Compound	Symmetry	Case	experiment	Functional	Remark	Result
Li2Mg2Cu	R-3m	(01-15) surface	-	DFT-r2SCAN	-	surface energy σ 0.85 J m⁻²
ordered CdTe0.2Se0.8	I-4	-	CdTe0.2Se0.8 (alloy, P63mc): band gap = 1.56 eV (film, optical absorption)	r2SCAN+rVV10	-	theoretical band gap 1.02 eV
Cs2LiSbCl6	Fm-3m	(221) surface	-	r2SCAN+rVV10	-	surface energy σ 0.30 J m⁻²
scheelite-type barium molybdate(VI)	-	-	optical gap = 4.47 eV (scheelite, powder, ball-milled 30 min at 850 rpm, crystallite size 27 nm, UV-Vis absorption)	DFT-HSE06	-	theoretical band gap 5.59 eV
Bi4Cu3Tm3	I-43d	-	-	DFT-r2SCAN	4f moments left out	net spin moment 0.00 μB per atom
Zn9Cu2Ac	I4_1/amd	-	-	DFT-r2SCAN	-	net spin moment 0.00 μB per atom
β-NaFeO2-type lithium gallium disulfide	-	-	density = 2.94 g/cm³ (calculated X-ray density)	DFT-r2SCAN	-	theoretical density 2.91 g/cm³; energy above the convex hull of competing phases -103 meV per atom; E_coh 3.77 eV/atom
MgSc2O	R-3m	N_i center	-	DFT-r2SCAN	-	M_tot(host cell + one N atom) − M_tot(host cell) 0.00 Bohr magnetons
DyRb5O4	Pbca	-	-	DFT-HSE06	4f levels left out	theoretical band gap 3.14 eV
Ga3Cu2Sr	P6/mmm	-	-	DFT-r2SCAN	-	incompressibility 80 GPa
TiPtZn2	Fm-3m	(211) surface	-	DFT (LDA)	-	WF 4.58 eV
ordered Ge0.5Si0.5S2	I-4	Ni_Si center	-	the study of a defect in HSE06 (with r2SCAN's lattice and size correction)	-	donor level below the CBM (HSE06) 3.30 eV; HSE06 acceptor ionisation energy of the defect, measured from the top of the valence band 1.05 eV; deepest defect level from the nearest band edge (HSE06) 1.53 eV
IrTc	P-6m2	-	-	DFT-r2SCAN	-	heat of formation -0.23 eV/atom
inverse spinel diiron nickel tetraoxide(110)	Imma	-	-	r2SCAN+U	-	surface energy σ 1.52 J m⁻²
Zr6C2N	P42/mnm	-	-	DFT-r2SCAN	-	particle elongation (Gibbs–Wulff construction) 1.18; flatness of the equilibrium crystal habit 1; dominant facet family's share of the equilibrium crystal shape (ECS) area 43.5 %; Wulff-averaged surface energy 2.10 J m⁻²; formation energy of a 5 nm nanoparticle -0.642 eV/atom; sphericity (Wulff construction) 0.96
La2Pd6B	Fm-3m	-	-	DFT-r2SCAN	-	theoretical density 9.80 g/cm³; energy above the convex hull of competing phases 22 meV per atom; E_coh 5.04 eV/atom; density of states at the Fermi level 1.24 per eV per atom